| compound | symmetry | case | theory | remark | result | measured |
|---|---|---|---|---|---|---|
| Sc2InAlN4 | R-3m | -0.75% biaxial strain in the (0001) plane | DD-r²SCANH | - | calculated lowest direct bandgap 3.331 eV | - |
| GaAl₂N₃ | #164 | - | DD-r²SCANH | - | calculated lowest direct bandgap 6.125 eV | GaAl2N3 (alloy, P63mc): band gap 4.87 eV (film, optical transmittance and reflectance) |
| chalcopyrite CuAlSe2 | I-42d | - | LC-ωPBE | - | calculated lowest direct bandgap 7.181 eV | band gap 2.67 eV (direct) |
| InAlPAs | P2221 | - | DFT-HSE06 | - | calculated lowest direct bandgap 1.921 eV | - |
| SnGe12Si3 | P3m1 | -3% biaxial strain in the (0001) plane | HISS | - | calculated lowest direct bandgap 0.930 eV; strain energy 28.04 meV per atom; half-trace of the in-plane stress tensor (compression negative) -7.139 GPa | - |
| tetragonal zircon BiVO4 | I41/amd | - | DD-RSH-CAM | - | calculated lowest direct bandgap 4.653 eV | - |
| KAuS | #63 | - | MGGAC | - | calculated lowest direct bandgap 2.953 eV | - |
| Au₂CaSnSe₂Te₂ | #5 | - | LMBJ | doubtful: the cells may differ in a second way, such as a distortion that only some of them made, so their differences needn't come from the stated change | calculated lowest direct bandgap 1.897 eV | - |
| Li₂GeSiS₄ | #42 | - | DFT-r2SCAN | - | calculated lowest direct bandgap 2.056 eV | - |
| ScAlN2 | P4/mmm | +1.6% biaxial strain in the (001) plane | N12 | - | calculated lowest direct bandgap 0.617 eV | - |
| Mg₂Al₂O₅ | #46 | - | DFT-HSE06 | - | calculated lowest direct bandgap 5.029 eV; hole effective mass (harmonic mean over directions) 1.281 m_e | - |
| Pb₅Se₄Te | #12 | uniaxial strain ∥ [001]: +1.5%, transverse dimensions constant | DFT-HSE06 | - | calculated lowest direct bandgap 0.918 eV; strain energy 1.490 meV per atom; axial stress under uniaxial loading (tensile positive) 1.043 GPa | - |
| InAl₃P₂Sb₂ | #160 | - | DFT-r2SCAN | - | calculated lowest direct bandgap 0.900 eV | - |
| Ca₂BiIO₆ | #146 | - | DFT-r2SCAN | - | calculated lowest direct bandgap 2.228 eV | - |
| SrGeTeO₆ | #149 | - | B3LYP | - | calculated lowest direct bandgap 5.538 eV | - |
| YSc₃S₈ | #1 | - | PBE0 | - | calculated lowest direct bandgap 3.365 eV | - |
| In₃P₂N | #44 | - | HISS | - | calculated lowest direct bandgap 0.638 eV | - |
| RbSrCaO₆I | #146 | under 2.5 GPa | DFT-PBEsol | - | calculated lowest direct bandgap 3.123 eV | - |
| Mg₃CdTe₄ | #215 | -0.5% uniaxial strain parallel to [111] | OFR2 | - | calculated lowest direct bandgap 2.153 eV | Mg3CdTe4 (alloy, F-43m): band gap 2.8 eV (film) |
| CaMgSeS | #38 | -2.4% uniaxial strain parallel to [010] | DFT-HSE06 | - | calculated lowest direct bandgap 3.645 eV; strain energy 2.898 meV per atom; axial stress under uniaxial loading (tensile positive) -1.634 GPa | - |
| Nb₂O₅ | #43 | - | optB88-vdW | - | calculated lowest direct bandgap 4.067 eV | Nb2O5 (orthorhombic, Pbam): band gap 3.5 eV |
| KSrP | #166 | - | PBE0-1/3 | - | calculated lowest direct bandgap 2.467 eV | - |
| InGaSSe | Cm | -2.25% biaxial strain in the (001) plane, other dimensions held | DFT (LDA) | - | calculated lowest direct bandgap 1.614 eV | - |
| CoPS | #31 | - | DFT-HSE06 | - | calculated lowest direct bandgap 1.855 eV; hole effective mass (harmonic mean over directions) 0.343 m_e; shear modulus (VRH average) 129.0 GPa; Young's modulus (Voigt–Reuss–Hill average) 303.5 GPa; Poisson's ratio (Hill) 0.177; longitudinal wave speed cL in a polycrystal 8.053 km s⁻¹ | - |